At the DFT-HSE06 level, CuFeS2 (Pmc21) shows a calculated E_g (direct) of 1.61 eV. Experimentally, CuFeS2 (I-42d) has a smallest direct gap of 0.76 eV (film, spectroscopic ellipsometry). According to HSEsol, ZrCaBa2H2O4 (No. 127) has a calculated E_g (direct) of 4.26 eV, a theoretical density of 5.18 g/cm^3 and a ΔE vs. competing phases of 46 meV per atom. At the DFT-HSE06 level, VNiCuO4 (No. 74) shows a calculated E_g (direct) of 1.75 eV. According to DFT-r2SCAN, TlNaKRbF6 (No. 2) has a calculated E_g (direct) of 4.50 eV. At the DFT-HSE06 level, Mg2Ba2As2Se (No. 166) shows a calculated E_g (direct) of 2.38 eV and a calculated SOC-corrected band gap of 1.72 eV. At the DFT-HSE06 level, La2Cu2Ti3O10 (Cmce) shows a calculated E_g (direct) of 1.80 eV, a calculated SOC-corrected band gap of 1.79 eV, a theoretical density of 5.53 g/cm^3 and a ΔE vs. competing phases of 25 meV per atom. According to DFT-HSE06, Ta2V4O9 (P-3c1) has a calculated E_g (direct) of 2.29 eV and a calculated SOC-corrected band gap of 2.16 eV. According to DFT-HSE06, Cd4BeS5 (I-4) has a calculated E_g (direct) of 2.59 eV, a calculated SOC-corrected band gap of 2.57 eV, a theoretical density of 4.53 g/cm^3 and a ΔE vs. competing phases of 31 meV per atom. According to DFT-r2SCAN, Be4BO4N (No. 160) has a calculated E_g (direct) of 7.86 eV. According to DFT-HSE06, TlIn2Ga2O10As (No. 148) has a calculated E_g (direct) of 2.59 eV and a calculated SOC-corrected band gap of 2.58 eV. At the DFT-HSE06 level, Al3InSb4 (No. 121) shows a calculated E_g (direct) of 1.72 eV. At the DFT-HSE06 level, ZnS (No. 136) shows a calculated E_g (direct) of 3.57 eV. Measurements on ZnS (β, F-43m) find a band gap of 3.66 eV. At the DFT-HSE06 level, AlAgCa3As2Se2 (No. 14) shows a calculated E_g (direct) of 1.84 eV, a calculated SOC-corrected band gap of 1.76 eV, a theoretical density of 4.35 g/cm^3 and a ΔE vs. competing phases of 9 meV per atom. According to DFT-HSE06, VCuS3 (No. 62) has a calculated E_g (direct) of 0.83 eV. At the DFT-r2SCAN level, MgBa3Si2O8 (No. 164) shows a calculated E_g (direct) of 5.71 eV. At the DFT-HSE06 level, LiMgB3C3 (R-3c) shows a calculated E_g (direct) of 0.34 eV. According to DFT-HSE06, Ba2TaGaAs4 (I-4) has a calculated E_g (direct) of 0.97 eV, a calculated SOC-corrected band gap of 0.61 eV, a theoretical density of 5.69 g/cm^3 and a ΔE vs. competing phases of 220 meV per atom. At the DFT-HSE06 level, Na23LiGe2Si9O36 (No. 1) shows a calculated E_g (direct) of 5.12 eV, a calculated SOC-corrected band gap of 5.12 eV, a theoretical density of 2.64 g/cm^3 and a ΔE vs. competing phases of 56 meV per atom. At the DFT-HSE06 level, NbScO4 (No. 63) shows a calculated E_g (direct) of 5.03 eV. Measurements on NbScO4 (monoclinic wolframite-type, P2/c) find a band gap of 4.8 eV (powder, UV-vis diffuse reflectance). According to DFT-HSE06, AgVOF4 (P21/c) has a calculated E_g (direct) of 3.29 eV. At the r²SCAN+U level, Cu2Ni2TeO6 (C2/m) shows a calculated E_g (direct) of 0.98 eV. At the DFT-HSE06 level, Ca2TlLiO4 (No. 139) shows a calculated E_g (direct) of 2.69 eV and a calculated SOC-corrected band gap of 1.72 eV. At the DFT-HSE06 level, HfPb3O8 (No. 13) shows a calculated E_g (direct) of 1.47 eV. According to DFT-r2SCAN, MgAs2O5 (No. 2) has a calculated E_g (direct) of 4.04 eV.